Computed values

When AlB3P3As (Pm) is calculated with GFN1-xTB (tight binding), the calculated minimum direct band gap is 0.458 eV.

We ran evGW0@r2SCAN on orthorhombic GeZr2TiO8 (No. 35) and found that its calculated minimum direct band gap is 4.263 eV.

When rhombohedral InGa2BP4 (No. 160) is calculated with hybrid DFT (HSE06), the calculated minimum direct band gap is 0.814 eV.

We ran BEEF-vdW on KH2I (Pmmn) (remark: doubtful: it relaxed to a cell whose proportions differ from the given one's by over 8%) and found that its calculated minimum direct band gap is 4.150 eV.

When rhombohedral LaSc2Ga2N5 (No. 166) (constrained to the YSc2Ga2N5 lattice) is calculated with DD-r2SCANH, the calculated minimum direct band gap is 1.536 eV.

When unstrained Ga2O3 (β, C2/m) is measured, the smallest direct gap is 4.9 eV (ARPES). When Rh2O3(II)-type gallia ([001] axis strained uniaxially by +1%) is calculated with GW (G0W0 from r2SCAN), the calculated minimum direct band gap is 4.741 eV.

Measurements on N2 (Pa-3) find an optical gap of 8.5 eV (film, 6 K, VUV absorption). When α-elemental nitrogen (No. 205) (pressurized to 4.5 GPa) is calculated with DD-r2SCANH, the calculated minimum direct band gap is 13.02 eV.

When rhombohedral ordered Hg0.5Zn0.5Te (No. 160) is calculated with M06-SX, the calculated minimum direct band gap is 0.938 eV.

When tetragonal AlB4N5 (No. 119) is calculated with M06-2X, the calculated minimum direct band gap is 8.088 eV.

When orthorhombic ordered Mg0.75Zn0.25O (No. 25) is calculated with optB86b-vdW, the calculated minimum direct band gap is 2.953 eV.

When trigonal SrPbS2O8 (No. 164) is calculated with hybrid DFT (HSE06), the calculated minimum direct band gap is 5.662 eV.

When WMoO6 (R3m) (at 6 GPa) is calculated with TASK, the calculated minimum direct band gap is 2.720 eV.